Simulation summary

With PBE, we obtain for the (001) face of gamma-TaNO (d_slab = 6.4 Å) an EA of 4.0 eV. Calculations on a two-dimensional crystal of ordered GeS0.5Se0.5 (P21/m) (4L) with LDA yield an EA of 3.8 eV. Calculations on the (100) surface of Na4ZrCO6 (C2) (14.0 Å film) with LDA yield an EA of 1.8 eV. Calculations on the (001) face of Pb3SeTe2 (Immm) (d_slab = 20.1 Å) with PBE yield an EA of 4.3 eV. With rev-vdW-DF2, we obtain for a two-dimensional crystal of ordered W0.5Mo0.5O3 (Pm) (2L) (remark: doubtful) an EA of 7.2 eV. With PBE, we obtain for the (100) face of Sc2InN3 (C2/m) (d_slab = 6.8 Å) an EA of 3.2 eV. With PBE, we obtain for the (010) face of SnSi2Ge3 (Imm2) (film thickness: 18.2 Å, termination: H) an EA of 3.7 eV. Calculations on the (110) face of NaCl-type SrSe (d_slab = 11.0 Å) with r2SCAN yield an EA of 2.1 eV. In the lab, SrSe (Fm-3m) shows an electron affinity of 1.77 eV (temperature dependence of conductivity and thermionic emission). Calculations on the (11-20) face of GaAlNAs (P3m1) (d_slab = 5.3 Å) with PBE yield an EA of 4.4 eV. Calculations on a (10-10) thin film of ZnO (with a thickness of about 11 Å) with WC yield an EA of 4.9 eV. Calculations on a two-dimensional crystal of MnZnCl4 (C2/m) (1 monolayer) with r2SCAN+rVV10 yield an EA of 4.0 eV. Calculations on the (100) face of LaLuO3 (P21/m) (d_slab = 11.9 Å) with PBE0@PBE yield an EA of 1.3 eV. With PW91, we obtain for the (100) face of ScSnSe2I (I-4m2) (d_slab = 9.0 Å) an EA of 4.3 eV. With PBE, we obtain for the (110) face of chalcopyrite ZnSnP2 (I-42d) (d_slab = 7.9 Å) an EA of 4.4 eV. In experiments on ZnSnP2 (chalcopyrite, I-42d), the electron affinity is 4.25 eV. Calculations on a two-dimensional crystal of SiS2 (P21/c) (2L) with PBE+D3(BJ) yield an EA of 3.3 eV. With PBE, we obtain for a neutral sulfur-on-gallium antisite defect in a sheet of GaS (36-site supercell) (remark: doubtful) an EA of 5.9 eV.